CuAu-ordered CuInS2 (P-4m2, tetragonal) / r2SCAN / volume per atom: 21 Å³ per atom [lab value: CuInS2 (I-42d): volume = 21.22 Å³/atom (diffraction)]
tetragonal LaFeZn2Ga4 (P-4m2, tetragonal) / PBEsol / volume per atom: 18 Å³ per atom
Sc3Co3InGe2 (P-62m) / r2SCAN / volume per atom: 17 Å³ per atom
tetragonal Sr2YCoO5 (P4/mmm, tetragonal) / r2SCAN+U / volume per atom: 14 Å³ per atom